{"formula": "Ti5C2N3", "sg": "I4/mmm", "xc": "LAK", "electronic density of states near the Fermi level (within about 0.4 eV) [states/eV per atom]": 0.328}
{"formula": "anatase TiO2", "sg": "I41/amd", "case": "(110) surface, 4.0 Å film", "experiment": "TiO2 (anatase, I41/amd): electron affinity 3.9 eV", "xc": "DFT-LDA", "electron affinity (EA) [eV]": 4.4}
{"formula": "B2CSe", "sg": "R3m", "case": "freestanding sheet, 1 layer", "xc": "LAK", "average electron effective mass [mₑ]": 0.45}
{"formula": "α-quartz germanium dioxide (0001)", "case": "7.6 Å film", "xc": "SCAN", "electron affinity (EA) [eV]": 5.3}
{"formula": "SiGe (001)", "sg": "C2/m", "case": "6.7 Å film, hydrogen-capped", "xc": "DFT (PBEsol)", "surface energy γ relative to the bulk crystal and gas-phase H2 [J m⁻²]": 0.367}
{"formula": "MgCd2ZnO4", "sg": "Pm", "case": "neutral Cd vacancy (site 1 of 2), 32-atom cell", "xc": "DFT (PBEsol)", "net spin magnetic moment per cell [μ_B]": 1.948, "highest spin moment of any atom [μ_B]": 0.230}
{"formula": "hafnium copper germanide HfCuGe", "sg": "I4/mmm", "case": "(001) slab, 20.0 Å film", "xc": "DFT (PBE)", "remark": "doubtful: it includes the strain energy of another functional's geometry", "E_surf [J m⁻²]": 1.7}
{"formula": "InGaSeTe", "sg": "R3m", "case": "freestanding sheet, 3 layers", "xc": "r2SCAN+D3(BJ)", "remark": "doubtful", "ionisation energy [eV]": 5.8}
{"formula": "MoGeSi (010)", "sg": "Fdd2", "case": "8.8 Å film", "xc": "DFT-LDA", "electronic density of states near the Fermi level (within about 0.2 eV) [states/eV per atom]": 0.618}
{"formula": "cesium platinum iodide", "sg": "Fm-3m", "experiment": "volume 40.73 Å³/atom (diffraction)", "xc": "BLYP", "cell volume per atom [A^3/atom]": 46}
{"formula": "hafnium ditelluride", "sg": "P-3m1", "case": "freestanding sheet, 1 layer", "xc": "PBE+D3(BJ)", "vacuum work function [eV]": 4.7}
{"formula": "Ag-Pb compound AgPb", "sg": "Pm-3m", "case": "(110) slab, 10.3 Å film", "xc": "PET-OMat-S (machine-learned potential)", "E_surf [J m⁻²]": 0.3}